DFT results

Formula, Symmetry, Case, Theory, Remark, Highest Γ-point phonon frequency [cm⁻¹], expt.
Ni2Sc2Si, "Immm, No. 71", -1.5% biaxial strain parallel to (001), HSE06, without LO-TO splitting, 397, -
ordered SnS0.5Se0.5, "I41/amd, No. 141", cell parameters taken from Pb2SSe, r²SCAN, without LO-TO splitting, 143, -
ScGeNO2, "Imma, No. 74", -, BEEF-vdW, without LO-TO splitting, 702, -
MoTaS3Te, "P3m1, No. 156", -, rVV10, without LO-TO splitting, 379, -
Zn2ScSi, "P4/mmm, No. 123", -, LDA, without LO-TO splitting, 352, -
TiPbO3, "P21/m, No. 11", +3% biaxial strain parallel to (100), r²SCAN, without LO-TO splitting, 802, "unstrained TiPbO3 (tetragonal perovskite, P4mm): highest zone-centre phonon = 626.8 cm⁻¹ (ceramic, 300 K, unpolarised Raman)"
AlCl3, "R-3, No. 148", 1.5 GPa, CHGNet 0.3.0+D3(BJ) (machine-learned potential), without LO-TO splitting, 392, -
Mo4Ta, "I4/m, No. 87", +1.2% biaxial strain parallel to (001), GGA-PBEsol, without LO-TO splitting, 253, -
Cr2V, "Fd-3m, No. 227", -, HSE06, without LO-TO splitting, 474, -
Zr3Mg, "Cmcm, No. 63", -, r²SCAN, without LO-TO splitting, 247, -
GeO2, "Ama2, No. 40", -, r²SCAN, without LO-TO splitting, 952, "GeO2 (rutile, P42/mnm): highest zone-centre phonon = 870 cm⁻¹ (B2g Raman)"
Cd2Au2YMg, "P-3m1, No. 164", +1.5% biaxial strain parallel to (0001), PET-MAD-S 1.6 (machine-learned potential), without LO-TO splitting, 235, -
B2 MnNi, "Pm-3m, No. 221", uniaxial strain ε = +3% along [001], MEAM (force field), without LO-TO splitting, 329, -
AuHf5, "P4/mmm, No. 123", -, r²SCAN, without LO-TO splitting, 148, -
Mg6ZnGa, Pm-3, -, HSE06, without LO-TO splitting, 386, -
Ti2Se, P63/mmc, on the lattice of Hf2Se, HSE06, without LO-TO splitting, 252, -